Computed values

Task: estimate the r2SCAN+U+rVV10 result for lithium iron oxide (LiFe₂O₃) in P2.
Answer: magnetization M 0.00 μB/atom

Task: estimate the DFT-r2SCAN result for manganese iron hydride (MnFeH₂) in P4/mmm.
Answer: volume per atom 7.3 Å3/atom

Q: What does DFT-PBEsol give for Li₇N₂F in R3m?
A: The theoretical density is 1.72 g/cm^3.

Q: What does r2SCAN+U give for europium chromium tantalum oxide (Eu₂CrTaO₆) in Pn-3?
A: The theoretical density is 8.59 g/cm^3, the signed distance to the hull of all other phases (positive above) is 11 meV atom⁻¹ and the DOS at the Fermi level is 0.11 per eV per atom.

Q: What does DFT-r2SCAN give for LiMoF4 in C2/m?
A: The formation enthalpy is -2.78 eV/atom.

Task: estimate the DFT-HSE06 result for barium lutetium oxide (BaLu₂O₄) in Pnma (spin-unpolarized).
Answer: volume per atom 14.9 Å3/atom

Task: estimate the DFT-HSE06 result for ordered Cs₀.₅Na₀.₅InTe₂ in P4/nbm.
Answer: theoretical smallest valence-to-conduction band separation at the same k-point 1.56 eV

Q: What does DFT-r2SCAN give for barium zinc germanide (BaZn₂Ge₂) in I4/mmm?
A: The volume per atom is 21.6 Å3/atom.

Q: What does PBE force theorem give for Mn₂ZnPo₄ in Fd-3m (transition: Curie)?
A: The force-theorem Weiss temperature is 321 K, the energy width of the spin-wave dispersion within the force-theorem approach is 56 meV and the spin-wave stiffness D from the magnetic force theorem is 264 meV Å².

Task: estimate the r2SCAN+U result for GaCr(HF₂)F₅ in Pc.
Answer: volume per atom 11.6 Å3/atom

Q: What does DFT-r2SCAN give for CsMnAu₄Zn₃ intermetallic in Cm?
A: The largest atom-resolved magnetic moment is 4.12 μ_B, the saturation magnetic polarisation J_s is 0.25 T, the magnitude of the spin polarisation P at the Fermi energy is 7 % and the energy change from FM to the most stable non-FM ordering is 7 meV per magnetic atom.

Task: estimate the DFT-r2SCAN result for barium nickel oxide (Ba₃NiO₅) in I4/mcm.
Answer: theoretical density 5.97 g/cm^3, energy of cohesion 5.02 eV/atom and DOS at the Fermi level 0.383 per eV per atom

Task: estimate the DD-r2SCANH with spin-orbit coupling result for elpasolite Rb₂KScF₆.
Answer: DD-r2SCANH minimum direct gap minus fundamental gap 0.00 eV

Task: estimate the DFT-r2SCAN result for gadolinium copper silicide (Gd₃CuSi₃) in Imm2.
Answer: volume per atom 21.0 Å3/atom

Q: What does DFT-r2SCAN give for gadolinium copper germanide (Gd₃Cu₄Ge₄) in Immm (remark: the magnetic order is undecided)?
A: The largest atom-resolved magnetic moment is 7.09 μ_B, the saturation magnetic polarisation J_s is 0.00 T, the magnitude of the spin polarisation P at the Fermi energy is 0.0 % and the energy change from FM to the most stable non-FM ordering is -6 meV per magnetic atom.

Task: estimate the DFT-r2SCAN result for Gd6Tl2BN in Fm-3m.
Answer: volume per atom 24.9 Å3/atom

Task: estimate the DFT-r2SCAN result for silver copper oxide (Ag₂Cu₇O₈) in C2/m.
Answer: theoretical density 6.74 g/cm^3, signed distance to the hull of all other phases (positive above) 51 meV atom⁻¹, energy of cohesion 3.89 eV/atom and DOS at the Fermi level 0.05 per eV per atom

Q: What does DFT-r2SCAN give for O'3-NaMnO₂?
A: The formation enthalpy is -2.07 eV/atom.

Q: What does r2SCAN+rVV10 give for silver zirconium selenide (AgZrSe₂) in P-3m1 (remark: the crystal is unstable)?
A: The ΔE for Se(s) release is 0.03 eV/atom.

Task: estimate the DFT-r2SCAN result for La₂Hg₂O₂Te₃ in I-4m2.
Answer: volume per atom 27.2 Å3/atom

Task: estimate the r2SCAN+U, quasi-harmonic to first order result for aluminum chromium tungsten oxide (AlCrWO₆) in P4₂nm.
Answer: α_V/3 (300 K, r2SCAN+U) 4.4 ppm/°C, mean α_L (r²SCAN+U, 300–1000 K) 5.9 ppm/°C, mean Grüneisen coefficient at 300 K using Hubbard-corrected r2SCAN 1.04 and r2SCAN+U thermal pressure coefficient at 300 K 3.00 MPa/K

Q: What does DFT-r2SCAN give for potassium niobium molybdenum oxide (KNbMoO₆) in P2₁/m?
A: The theoretical smallest valence-to-conduction band separation at the same k-point is 2.72 eV.

Task: estimate the r2SCAN+rVV10 result for strontium copper oxide (Sr₂CuO₃) in Immm.
Answer: largest atom-resolved magnetic moment 0.46 μ_B, saturation magnetic polarisation J_s 0.00 T and energy change from FM to the most stable non-FM ordering -74 meV per magnetic atom
Measurements on it find an ordered moment of 0.06 μB (for Cu, by neutron diffraction, on a single crystal).

Task: estimate the r2SCAN+rVV10 result for RbCr₂AsTe₂ in P-6m2.
Answer: volume per atom 25.3 Å3/atom

Task: estimate the r2SCAN+rVV10 result for cesium palladium fluoride (CsPdF₃) in I4/mcm (spin-unpolarized).
Answer: formation enthalpy -2.12 eV/atom

Task: estimate the DFT-PBE result for thulium platinum silicide (TmPt₂Si₂) in P4/nmm.
Answer: formation enthalpy -1.05 eV/atom

Q: What does DFT-r2SCAN give for Ce4ZrO10 in R-3m?
A: The formation enthalpy is -3.69 eV/atom.

Task: estimate the DFT-r2SCAN result for manganese cobalt nickel germanide (Mn₂Co₃NiGe₂) in Pn-3m.
Answer: magnetization M 1.38 μB/atom

Q: What does DFT-HSE06 give for Sr2CuTeO6 in I4/m?
A: The theoretical smallest valence-to-conduction band separation at the same k-point is 3.70 eV and the theoretical density is 6.12 g/cm^3.

Task: estimate the r2SCAN+rVV10 result for indium telluride (In₂Te₃) in I-4.
Answer: theoretical density 5.29 g/cm^3, signed distance to the hull of all other phases (positive above) 19 meV atom⁻¹, energy of cohesion 2.96 eV/atom and DOS at the Fermi level 0.00 per eV per atom
When In2Te3 (F-43m) is measured, the density is 5.8 g/cm³ and the cohesive energy is 2.72 eV per atom (heats of formation).

Q: What does G0W0 with the Bethe-Salpeter equation (from r2SCAN) give for monoclinic GaAlO3 in C2/m (remark: estimated for the indirect exciton, with the direct one at 5.93 eV)?
A: The theoretical optical band gap (G0W0-BSE) is 5.80 eV.
Measurements on GaAlO3 (alloy, R-3c) find a band gap of 6.45 eV (film, XPS energy-loss onset).

Q: What does DFT-r2SCAN give for cesium magnesium antimonide (CsMgSb) in P4/nmm?
A: The magnetization M is 0.00 μB/atom.